zircon-type LuPO4 in I41/amd, (110) surface, 7.2 Å film by GGA-PBEsol → computed band gap 4.56 eV [experiment: bulk LuPO4 (I41/amd): band gap = 8.27 eV (approximate value)]
Ta2NbN3 in P-62m by GGA-PBE → density of electronic states g(E) within roughly 0.4 eV on either side of the Fermi level 0.107 states/eV per atom
Pb2SnSe3 in P2/m, neutral Se vacancy (site 2 of 4), 24-atom supercell, elemental reference states by LDA (remark: doubtful) → E_form 2.17 eV
Au, (111) facet, slab thickness = 7.0 Å by PBE+SOC (remark: doubtful) → density of electronic states g(E) within roughly 0.2 eV on either side of the Fermi level 0.338 states/eV per atom
ordered InTe0.5Se0.5 in Cm, 2D form, 1 layer thick by PBE+D3(BJ) (remark: doubtful) → CBM depth below vacuum 4.14 eV
Hf2ZrS6 in C2/m by GGA-PBE → computed band gap 0.81 eV
Rb2FCl in Pma2 by PET-MAD-S 1.6 (machine-learned potential) → volume per atom 31.4 Å³ per atom
TaWMo in P3m1, (11-20) facet, slab thickness = 4.5 Å by GGA-PBEsol → electron work function 4.61 eV
ordered Sc0.75Al0.25N in C2/m, (010) facet, slab thickness = 4.6 Å by HSEsol → computed Eg (direct) 1.238 eV
BaIr2P2 in I4/mmm, neutral P vacancy, 25-atom cell, from the pure elements by PET-MAD-S 1.6 (machine-learned potential) → E_form 2.00 eV
ordered Ga0.5Al0.5N in R-3m by HSE06@PBE → computed Eg (direct) 3.897 eV
Ga3AlP3As in Cm, (010) surface, 5.9 Å film by LDA → CBM depth below vacuum 5.19 eV
alpha-cristobalite GaPO4, (110) facet, slab thickness = 9.9 Å by PBE+D3 → E_vac − E_VBM 8.10 eV
GeSi2 in P1, Sn incorporated on the Si sublattice (site 2 of 8), site fraction 1/16 by HSE06@PBE → computed largest spacing between adjacent energy levels near the Fermi level 0.915 eV, computed occupied-unoccupied gap 0.915 eV
ordered Ga0.5Al1.5O3 in R3, Sn incorporated on the Al sublattice (site 2 of 3), doped with 16.7% tin by SCAN → largest single-site spin moment (m_max) 0.351 μ_B
ordered Zr0.5Ti0.5O2 in Pmn2_1, (100) facet, slab thickness = 3.9 Å by HSE03 → computed Eg (direct) 5.673 eV [experiment: bulk Zr0.5Ti0.5O2 (alloy, Pbcn): band gap = 3.65 eV (diffuse reflectance at room temperature)]
TaNb7N8 in Pmm2 by GGA-PBEsol → a-axis lattice constant 2.956 Å, length of lattice vector b 5.512 Å, c-axis lattice parameter 10.24 Å
Al4N3P in Pm, C incorporated on the N sublattice (site 1 of 3), biaxially strained by +1.5% in the ordered crystal's own (001) plane, 1 out of 12 by PBE+D3(BJ) (remark: doubtful: it includes the strain energy of another functional's geometry) → ΔE_sub 3.44 eV
Sb2AsS2 in C2/m by GGA-PBEsol → shortest interatomic distance d_min 2.448 Å
Ca4CdO5 in Immm by MACE-MPA-0 (machine-learned potential) → K0 106 GPa
Pd2Ni3 in I4/mmm, (110) facet, slab thickness = 5.7 Å by SevenNet-l3i5 (machine-learned potential) → surface energy per unit area 1.75 J/m2
wurtzite MgTe, (10-10) facet, slab thickness = 7.9 Å by GGA-PBE → CBM depth below vacuum 3.19 eV
HfZrO4 in Pc, (010) surface, 10.5 Å film by GGA-PBE (remark: doubtful: it includes the strain energy of another functional's geometry) → surface energy per unit area 1.14 J/m2
ZrO2 in P4_2/nmc, (100) facet, slab thickness = 5.4 Å by GGA-PBE → E_vac − E_VBM 4.70 eV
In3P2As in P3m1, (11-20) facet, slab thickness = 4.2 Å by GGA-PBEsol → E_vac − E_VBM 5.29 eV
NbBi in I4_1md, (110) facet, slab thickness = 5.5 Å by WC (remark: doubtful: it includes the strain energy of another functional's geometry) → surface energy per unit area 0.36 J/m2
ZrTaC2 in Pmm2 by GGA-PBEsol → density of electronic states g(E) within roughly 0.4 eV on either side of the Fermi level 0.276 states/eV per atom
Sn3S2O4, 2D form by HSE03 → CBM depth below vacuum 4.37 eV
Bi2Sb2Se3Te3 in R3m, Br substituting for Te (site 2 of 3), 1 in 12 by BLYP+D3 (remark: doubtful: it includes the strain energy of another functional's geometry) → ΔE_sub -0.43 eV
ordered Ga0.75Al0.25As in P3m1, neutral As vacancy (site 4 of 4), 32-atom supercell, elemental reference states by rev-vdW-DF2 (remark: doubtful: it includes the strain energy of another functional's geometry) → E_form 2.72 eV
ordered Sb2Se1.5Te1.5, Cl incorporated on the Te sublattice (site 3 of 3) in a sheet, site fraction 1/6 by GGA-PBEsol (remark: doubtful) → electron work function 4.25 eV
rhombohedral perovskite LaAlO3 by GGA-PBE → ε(0) 29.4 [experiment: static permittivity = 24 (perovskite, 300 K, length-dependent impedance measurement)]